Calculated properties

Crystal; Space group; Case; measured; Theory; Volume [Å³ per atom]
monoclinic Mo2Ru2CN; Pm, no. 6; -; -; HSE06; 11.2
hexagonal ScAlCO; P63mc, no. 186; under uniaxial strain of -0.8% in the [1-100] direction; unstrained ScAlCO (R-3m): volume = 11.55 Å³/atom (293 K, diffraction); r2SCAN; 11.6
PtS; P42/mmc; -1.5% biaxial strain in the (100) plane; unstrained PtS (P42/mmc): volume = 18.36 Å³/atom (diffraction); GFN1-xTB (tight binding); 18.5
Mg6In2O; P4/mmm; -; -; LDA; 18.1